{"formula": "ScRhIn5", "sg": "P4/mmm", "xc": "HSE06", "volume [Å3/atom]": 22}
{"formula": "orthorhombic CaVO3", "xc": "GGA-PBEsol", "volume [Å3/atom]": 10}
{"formula": "Ca3LaS4", "sg": "Cmmm", "xc": "r²SCAN", "volume [Å3/atom]": 24}
{"formula": "hafnium trisulfide", "sg": "P21/m", "case": "uniaxial strain ε = -3% along [100]", "xc": "r²SCAN+D3(BJ)", "volume [Å3/atom]": 20}
{"formula": "lanthanum manganese tin nitride (LaMn2Sn2N)", "sg": "Cmmm", "xc": "PET-OMat-S (machine-learned potential)", "volume [Å3/atom]": 19}
{"formula": "cesium uranium copper selenide (CsUCuSe3)", "sg": "Cmcm", "xc": "GGA-PBEsol", "volume [Å3/atom]": 28, "experimental value": "volume = 29.22 Å³/atom (153 K, diffraction)"}
{"formula": "intermetallic Ni2Pt", "sg": "P-3m1", "xc": "PET-OMat-S (machine-learned potential)", "volume [Å3/atom]": 13}
{"formula": "palladium copper telluride (PdCu2Te6)", "sg": "P-31m", "case": "+1.5% equibiaxial strain in (0001)", "xc": "r²SCAN", "volume [Å3/atom]": 24}